HISS run on rhombohedral CuCaF₆ (R3̄) finished: maximum local spin moment = 0.946 Bohr magnetons
HISS run on cubic PdFr₂H₆ (Fm3̄m), Hᵢ×, supercell of 36 atoms (remark: doubtful: differences from other cells or methods may come from unequal k-meshes, smearings or other settings) finished: maximum local spin moment = 0.893 Bohr magnetons
hybrid DFT (HSE06) run on monoclinic VTiO₄ (C2/m), (001) face, 18.5 Å thick film finished: maximum local spin moment = 0.781 Bohr magnetons
DFT (r2SCAN) run on delafossite CuYO₂ (R3̄m), Bi_Cu, substitution level 1/13 (remark: doubtful: two programs disagree under PBEsol) finished: maximum local spin moment = 0.262 Bohr magnetons
DFT (r2SCAN) run on trigonal GaNiTlF₆ (P312) finished: maximum local spin moment = 1.756 Bohr magnetons
LDA+U+SOC run on tetragonal CuGdOSe (P4/nmm) finished: maximum local spin moment = 6.813 Bohr magnetons, max. abs. orbital moment on a single atom = 0.014 Bohr magnetons
hybrid DFT (HSE06) run on tetragonal KMnCl₃ (potassium manganese trichloride) (P4/mbm), (100) face, 3.4 Å thick film (remark: not the ground state) finished: maximum local spin moment = 4.571 Bohr magnetons
revTPSS run on zinc blende manganese(II) telluride finished: maximum local spin moment = 4.373 Bohr magnetons [observed: MnTe (hexagonal NiAs type, P63/mmc): ordered moment = 4.8 μB (for Mn, neutron diffraction)]
hybrid DFT (HSE06) run on trigonal CrLiRb₂Br₆ (P3̄m1), (101̄0) face, 6.3 Å thick film finished: maximum local spin moment = 3.033 Bohr magnetons
AM05 run on BaSr3O4 (Pm-3m), As substituting for O (next to 6 Sr), 1 in 16 (remark: doubtful: differences from other cells or methods may come from unequal k-meshes, smearings or other settings) finished: maximum local spin moment = 0.300 Bohr magnetons
BEEF-vdW run on trigonal Na₃MoCl₆ (sodium hexachloromolybdate(III)) (P3̄1c) finished: maximum local spin moment = 2.515 Bohr magnetons
hybrid DFT (HSE06) run on orthorhombic calcium ferrate(IV), (100) face, 7.9 Å thick film finished: maximum local spin moment = 3.533 Bohr magnetons